Computed values

formula, symmetry, method, V/N [Å^3/atom], experiment
Cu2CdSiTeS3, Cm, DFT-r2SCAN, 21.1, -
Sc₃RhAl₃Ge₂, "P6̄2m, hexagonal", r2SCAN+rVV10, 17.2, -
Al₂Si₂O₇, "C2/c, monoclinic", r2SCAN0, 10.3, -
Cu11In9, P2/m, DFT-r2SCAN, 16.6, -
LiDyPd₆O₈, "Pm3̄, cubic", DFT-r2SCAN, 11.8, -
Y₃RuCu₂, "P4/mmm, tetragonal", DFT-r2SCAN, 20.4, -
Sr₃CaSn₄O₁₂, "Pm, monoclinic", DFT-HSE06, 13.0, -
Mo₂NiP, "P2₁/m, monoclinic", DFT-r2SCAN, 13.2, -
Sc₂Ir₃Al, "Cmmm, orthorhombic", DFT-r2SCAN, 15.5, -
Ca₂₆NiO₂₇, "Fm3̄m, cubic", DFT-r2SCAN, 13.6, -
Bi₂WO₆, "Aea2, orthorhombic", DFT-HSE06, 14.1, "Bi2WO6 (Pca21): volume 13.53 Å³/atom (296 K, diffraction)"
Y₁₁WF₃₆, "P1, triclinic", DFT-r2SCAN, 11.5, -